Calculated properties

According to PET-OMat-S (machine-learned potential), NbZr2O6 [P-3m1] (+2.4% biaxial strain in the (0001) plane) has an elastic strain energy of 11.14 meV/atom and a ⟨σ_∥⟩ (tension positive) of 6.661 GPa.

At the DFT (PBEsol) level, orthorhombic perovskite scandium aluminate (ε_[001] = +1.5%, uniaxial) shows a maximum distance from Al to its first-shell neighbors of 1.911 Å and a mean lateral strain ε_lat of -0.389 %.

At the DFT (PBEsol) level, Mo₄TaTi [Amm2] shows an average DOS within approximately ±0.2 eV of the Fermi level of 0.650 states/eV per atom.

According to DFT (PBE), MnSiP [Cmce] has a ΔH_f of -0.3 eV atom⁻¹.

According to AM05, HfTiO4 [Pmc21] has a volume of 18 A^3/atom.

At the DFT (PBEsol) level, NiNa₂O₂ [Immm] (ε_[100] = +1%, uniaxial) shows a lowest zone-center optical phonon frequency (negative if imaginary) of 140.3 1/cm.

At the DFT (PBEsol) level, lanthanum scandate (LaScO₃) [P3m1] (at p = 3 GPa) shows an electron band mass of 1.02 mₑ.

According to DFT-LDA, TiKSe₂ [R3m] has an average DOS within approximately ±0.2 eV of the Fermi level of 0.790 states/eV per atom, a Fermi-surface average of v_F of 2.428 10⁵ m/s and a maximum local spin moment of 0.000 μB.

According to DFT (PBEsol), In6As5N [P31m] (-1.2% biaxial strain in the (0001) plane) has an elastic strain energy of 3.190 meV/atom and a ⟨σ_∥⟩ (tension positive) of -1.616 GPa.

At the DFT (PBEsol) level, Ba2MnCdO4 [P4/mmm] (+1.2% biaxial strain in the (001) plane) shows an average DOS within approximately ±0.4 eV of the Fermi level of 0.140 states/eV per atom, a maximum local spin moment of 2.353 μB, an elastic strain energy of 2.677 meV/atom and a ⟨σ_∥⟩ (tension positive) of 2.217 GPa.

Experimentally, Cd0.5Zn0.5S0.5Se0.5 (wurtzite, P63mc) has a band gap of 2.43 eV (film, 300 K, optical transmission). According to r²SCAN+rVV10, ZnCdSSe [R3m] (keeping the HgZnSSe lattice) has a calculated lowest direct bandgap of 1.201 eV.

According to revPBE, ScInN2 [Pmmm] has a calculated energy band gap of 1.2 eV.

According to r2SCAN meta-GGA, SiCN₂H₅BrCl₂ [Pmm2] (at p = 1 GPa) has a calculated energy band gap of 1.3 eV.

At the DFT (PBE) level, VTiO₄ [P2₁/c] (ε_[100] = -1.6%, uniaxial) shows a volume of 10 A^3/atom.

At the DFT (PBEsol) level, cesium strontium bromide (CsSrBr₃) [Pnma] (+3% (001) biaxial strain) (remark: doubtful: it includes the strain energy of another functional's geometry) shows an elastic strain energy of 11.79 meV/atom.

According to PBE0+D3(BJ)-ATM, LaYAl2O6 [R32] (+1.2% uniaxial strain along [11-20]) (remark: doubtful: the cells may differ in a second way, such as a distortion that only some of them made, so their differences needn't come from the stated change) has a calculated lowest direct bandgap of 6.588 eV.